{"compound": "BaSrTaNbO7", "space_group": "P1", "method": "HSE06", "calculated electronic band gap [eV]": 5.9}
{"compound": "SnSiO4", "space_group": "Pmn21", "system": "at the lattice parameters of SnGeO4", "method": "r2SCAN", "mean distance to the closest neighbouring atom [Å]": 1.890, "mean Si-site bond distance (CN = 6) [Å]": 1.884}
{"compound": "Mo3S4SeTe", "space_group": "Cm", "method": "MGGAC", "hole effective mass m_h* harmonically averaged over directions [m_0]": 0.917}
{"compound": "ZnWN2", "space_group": "P63/mmc", "system": "under biaxial strain of -2.25% in the (10-10) plane, other dimensions fixed", "method": "MN12-SX", "calculated direct band gap [eV]": 2.566}
{"compound": "Zr4AlAsN2", "space_group": "P-6m2", "system": "at the lattice parameters of Ti4AlAsN2", "method": "PBEsol", "electrical resistivity at 300 K [μΩ·cm]": 23}
{"compound": "Ca2ZnF6", "space_group": "P-3m1", "method": "PBEsol", "formation energy [eV atom⁻¹]": -3.3}
{"compound": "La2Ag4ZnIn3", "space_group": "Amm2", "system": "[100], [010] shear strain component = +2.25%", "method": "HSE12", "remark": "doubtful", "average DOS within approximately ±0.2 eV of the Fermi level [states/eV per atom]": 0.435}
{"compound": "WAu4", "space_group": "R-3m", "method": "r2SCAN-L", "average DOS within approximately ±0.2 eV of the Fermi level [states/eV per atom]": 0.525}
{"compound": "Ti3Zn2Si", "space_group": "P4/mmm", "method": "SevenNet-0 (machine-learned potential)", "Voigt–Reuss–Hill shear modulus [GPa]": 41.18, "Young's modulus (Voigt–Reuss–Hill average) [GPa]": 108.9, "single-crystal elastic constant C11 [GPa]": 144.2, "single-crystal elastic constant C12 [GPa]": 94.29, "single-crystal elastic constant C13 [GPa]": 69.00, "single-crystal elastic constant C33 [GPa]": 167.1}
{"compound": "Sc5Nb2O12", "space_group": "C2/m", "method": "HSE06", "volume [Å³/atom]": 12}
{"compound": "TiZnGe", "space_group": "P-6m2", "method": "PBEsol", "remark": "without LO-TO splitting", "top zone-centre optical mode [cm^-1]": 248}
{"compound": "MgBeSi2P4", "space_group": "I-4", "method": "MS1", "calculated electronic band gap [eV]": 1.8}
{"compound": "AgAlCOCl4", "space_group": "P-1", "method": "HSE06+D3(BJ)", "formation energy [eV atom⁻¹]": -1.1}
{"compound": "CuO", "space_group": "P42/mmc", "system": "uniaxial [100] strain of -0.8%", "method": "LDA", "volume [Å³/atom]": 10, "lab value": "unstrained CuO (C2/c): volume 10.11 Å³/atom (diffraction)"}
{"compound": "SrMg2InZn", "space_group": "I4mm", "system": "at the lattice parameters of SrMg2InSn", "method": "MS-B86bl", "average DOS within approximately ±0.2 eV of the Fermi level [states/eV per atom]": 0.622}
{"compound": "Zn3S2Te", "space_group": "I-4m2", "method": "rMGGAC", "CBM effective mass [m_0]": 0.21}
{"compound": "Ti3Cu2", "space_group": "I4/mmm", "system": "at 2 gigapascals", "method": "LDA", "volume [Å³/atom]": 14}
{"compound": "MgCd3S3Se", "space_group": "P3m1", "system": "+1.2% biaxial strain in the (0001) plane", "method": "HSE06", "calculated electronic band gap [eV]": 2.1}
{"compound": "BeCu2SiTe4", "space_group": "I-4", "method": "HLE17", "hole effective mass m_h* harmonically averaged over directions [m_0]": 0.308}
{"compound": "TiSn2S6", "space_group": "P-31m", "method": "PBEsol+DMFT", "largest screened d-shell local moment in the paramagnetic phase [μB]": 0.020, "max. instantaneous d moment [μB]": 1.384}
{"compound": "Cd2ZnSeTe2", "space_group": "Cmc21", "method": "PET-MAD-S 1.6 (machine-learned potential)", "volume [Å³/atom]": 31}
{"compound": "CdSrICl3", "space_group": "R3m", "method": "r2SCAN", "hole effective mass m_h* harmonically averaged over directions [m_0]": 0.922}
{"compound": "Mg2Bi3As", "space_group": "C2", "system": "at the lattice parameters of Mg2Sb3As", "method": "HSE06", "calculated electronic band gap [eV]": 0.4}
{"compound": "La2InSbTe6", "space_group": "Cm", "method": "r2SCAN+D3(BJ)", "wavenumber of the lowest-lying optical phonon at the Brillouin zone centre (negative if imaginary) [cm^-1]": -28.86}
{"compound": "Rb2MgCdF6", "space_group": "Fm-3m", "system": "biaxial ε_∥ = +0.75%, (001) plane", "method": "r2SCAN+SOC", "strain-induced change in total energy [meV/atom]": 0.749, "average in-plane stress (σ_xx + σ_yy)/2 (tensile > 0) [GPa]": 1.046}
{"compound": "GeSi4C", "space_group": "Cm", "method": "PBEsol", "polycrystalline shear wave velocity [km s⁻¹]": 4.706, "Debye temperature from elastic constants [K]": 608.2}
{"compound": "BaCu4As2", "space_group": "Cmmm", "method": "MACE-MPA-0 (machine-learned potential)", "formation energy [eV atom⁻¹]": -0.4}
{"compound": "Ni2Cu2Al", "space_group": "I4/mmm", "system": "-1% biaxial strain in the (001) plane", "method": "r2SCAN+rVV10", "volume [Å³/atom]": 11}
{"compound": "Fr2PI5", "space_group": "I4mm", "method": "PBEsol", "hole effective mass m_h* harmonically averaged over directions [m_0]": 1.487, "Voigt–Reuss–Hill shear modulus [GPa]": 4.99, "Young's modulus (Voigt–Reuss–Hill average) [GPa]": 12.70, "single-crystal elastic constant C11 [GPa]": 13.46, "single-crystal elastic constant C12 [GPa]": 5.23, "single-crystal elastic constant C13 [GPa]": 8.18}
{"compound": "Ru2Ga3", "space_group": "I4/mmm", "method": "r2SCAN-L", "average DOS within approximately ±0.2 eV of the Fermi level [states/eV per atom]": 0.435}
{"compound": "AgHS", "space_group": "Aem2", "method": "PBEsol+D3(BJ)", "remark": "doubtful: it relaxed to a cell whose proportions differ from the given one's by over 8%", "calculated electronic band gap [eV]": 1.7}
{"compound": "Sr2LaNbO6", "space_group": "I4/m", "method": "r2SCAN+D3(BJ)", "volume [Å³/atom]": 15}